Computed values

DFT-PBE predicts that Li₂BiVO₆ (P4/m, No. 83) (at a pressure of 6 GPa) (remark: doubtful) has a density of states within about 0.2 eV of the Fermi level of 0.116 states/eV per atom.
DFT (LDA) predicts that V₄CrN₅ (I4/m, No. 87) (at the lattice parameters of Ti₄CrN₅) has a density of states within about 0.2 eV of the Fermi level of 0.911 states/eV per atom, a spin polarisation near the Fermi level of 19.91 % and a largest spin moment on one atom of 2.360 μB.
SCAN gives Hf₂ZrCN (R3m, No. 160) (-0.5% equibiaxial strain in (0001)) a density of states within about 0.2 eV of the Fermi level of 0.691 states/eV per atom, an energy relative to the unstrained cell of 0.909 meV/atom and a mean in-plane stress, positive in tension of -2.022 GPa.
rVV10 gives Ti₂Si₃C₃Sn₂ (R3m, No. 160) a density of states within about 0.2 eV of the Fermi level of 0.459 states/eV per atom.
DFT-PBE gives Sn₂HgN₂ (P4mm, No. 99) a density of states within about 0.2 eV of the Fermi level of 0.321 states/eV per atom.
DFT-PBEsol predicts that VPtNi (Imm2, No. 44) (under uniaxial strain of +2% in the [100] direction, other dimensions fixed) has a density of states within about 0.2 eV of the Fermi level of 0.845 states/eV per atom, a mean Fermi velocity of 3.362 10⁵ m/s, an energy relative to the unstrained cell of 6.615 meV/atom and a uniaxial stress, positive in tension of 7.931 GPa.
rev-vdW-DF2 predicts that WAsBr (P-6m2) (at 2 GPa) has a density of states within about 0.2 eV of the Fermi level of 0.743 states/eV per atom.
DFT-PBE gives hexagonal FeGe (P6/mmm, No. 191) (under +2.4% shear between [0001] and [11̄00]) a density of states within about 0.2 eV of the Fermi level of 0.705 states/eV per atom, a spin polarisation near the Fermi level of -41.94 % and a largest spin moment on one atom of 1.536 μB. In the lab, unstrained FeGe (P6/mmm) shows an ordered moment of 1.7 μB (for Fe, roughly).
WC gives CoRu₃GeSi₃ (Pm, No. 6) (at the lattice parameters of CoPt₃GeSi₃) a density of states within about 0.2 eV of the Fermi level of 0.892 states/eV per atom.
GFN1-xTB (tight binding) gives β-tin Ge (I41/amd) a density of states within about 0.2 eV of the Fermi level of 0.407 states/eV per atom, a mean Fermi velocity of 12.68 10⁵ m/s and an energy relative to the lonsdaleite structure of 451.8 meV/atom.
r2SCAN+rVV10 predicts that WNbS₂Se₂ (P3m1, No. 156) (+3% equibiaxial strain in (0001)) has a density of states within about 0.2 eV of the Fermi level of 0.482 states/eV per atom.
PBEsol+D3(BJ) predicts that Au3Ag3Sn2 (Pmm2) (+1.6% uniaxial strain along [010]) (remark: doubtful) has a density of states within about 0.2 eV of the Fermi level of 0.305 states/eV per atom.
DFT-PBE predicts that LaGaTe₂H₂ (Pmm2, No. 25) has a density of states within about 0.2 eV of the Fermi level of 0.221 states/eV per atom.
DFT-PBE gives Pd₂Zn (Cmcm, No. 63) (at a pressure of 8 GPa) a density of states within about 0.2 eV of the Fermi level of 0.403 states/eV per atom.
DFT (LDA) predicts that Fe₃Co (Pm3̄m, No. 221) (remark: doubtful) has a density of states within about 0.2 eV of the Fermi level of 1.549 states/eV per atom and a mean Fermi velocity of 3.278 10⁵ m/s.
DFT-PBEsol gives Co₃NiGeSi₃ (R3, No. 146) (+2% equibiaxial strain in (0001)) a density of states within about 0.2 eV of the Fermi level of 0.394 states/eV per atom and a mean in-plane stress, positive in tension of 7.263 GPa.
PBE+D3(BJ) predicts that PtMoS₄ (P6̄m2, No. 187) has a density of states within about 0.2 eV of the Fermi level of 0.524 states/eV per atom.
GFN1-xTB (tight binding) predicts that 3R-NbS₂ (under +0.75% shear between [0001] and [112̄0]) has a density of states within about 0.2 eV of the Fermi level of 1.401 states/eV per atom, a mean Fermi velocity of 1.160 10⁵ m/s, an energy relative to the unstrained cell of -0.046 meV/atom and a shear stress of -0.116 GPa.
DFT-PBE gives TiBiSc₂O₆ (R32, No. 155) (at the lattice parameters of TiYSc₂O₆) (remark: doubtful) a density of states within about 0.2 eV of the Fermi level of 0.279 states/eV per atom and a spin polarisation near the Fermi level of 40.02 %.
DFT-PBEsol gives Zr₂Rh₄AlSb (R3̄m, No. 166) (+2% biaxial strain parallel to (0001), zero out-of-plane strain) a density of states within about 0.2 eV of the Fermi level of 0.471 states/eV per atom, an energy relative to the unstrained cell of 16.51 meV/atom and a mean in-plane stress, positive in tension of 7.703 GPa.
DFT-PBEsol predicts that Ni₄Zn (R3̄m, No. 166) (uniaxial strain ∥ [0001]: -2.4%) has a density of states within about 0.2 eV of the Fermi level of 1.443 states/eV per atom, a spin polarisation near the Fermi level of -62.88 % and a largest spin moment on one atom of 0.572 μB.
DFT-PBEsol predicts that Ba2TiRuO6 (Fm-3m) (remark: doubtful: the cells may be in different spin or electronic states, so their differences needn't come from the stated change) has a density of states within about 0.2 eV of the Fermi level of 0.635 states/eV per atom.
DFT-r2SCAN gives alpha-Ti (P6₃/mmc, No. 194) a density of states within about 0.2 eV of the Fermi level of 0.907 states/eV per atom and a mean Fermi velocity of 2.945 10⁵ m/s.
DFT (LDA) predicts that B2 MgAg (uniaxial strain ∥ [110]: +3%) has a density of states within about 0.2 eV of the Fermi level of 0.268 states/eV per atom, a mean Fermi velocity of 12.76 10⁵ m/s, an energy relative to the unstrained cell of 3.475 meV/atom and a uniaxial stress, positive in tension of 2.971 GPa.
DFT-PBEsol predicts that BiFeO₃ (R3c, No. 161) has a density of states within about 0.2 eV of the Fermi level of 0.642 states/eV per atom, a spin polarisation near the Fermi level of -65.08 % and a largest spin moment on one atom of 2.376 μB. In experiments on it, the ordered moment is 3.8 μB (for Fe, approximate).
DFT-r2SCAN gives RuCoNiSi₆ (P3m1, No. 156) (+3% equibiaxial strain in (0001)) a density of states within about 0.2 eV of the Fermi level of 0.351 states/eV per atom.
DFT-PBE predicts that HfNiSi2 (Pmn21) (+1.5% uniaxial strain along [100]) has a density of states within about 0.2 eV of the Fermi level of 0.290 states/eV per atom, an energy relative to the unstrained cell of 1.555 meV/atom and a uniaxial stress, positive in tension of 2.482 GPa.
DFT (LDA) predicts that orthorhombic NiGe (under +4.5% shear between [010] and [001]) has a density of states within about 0.2 eV of the Fermi level of 0.306 states/eV per atom, an energy relative to the unstrained cell of 6.547 meV/atom and a shear stress of 3.544 GPa.
DFT-PBEsol predicts that NiIn₃ (P6₃/mmc, No. 194) (remark: doubtful) has a density of states within about 0.2 eV of the Fermi level of 0.450 states/eV per atom.
DFT-PBE gives VPtS₄ (P2/m, No. 10) (at the lattice parameters of VPtSe₄) a density of states within about 0.2 eV of the Fermi level of 0.482 states/eV per atom, a spin polarisation near the Fermi level of 65.10 % and a largest spin moment on one atom of 1.592 μB.
MS2 predicts that HfVN2 (P-6m2) has a density of states within about 0.2 eV of the Fermi level of 0.462 states/eV per atom.
DFT-PBE predicts that ZrTa3Si4 (Pmm2) has a density of states within about 0.2 eV of the Fermi level of 0.438 states/eV per atom.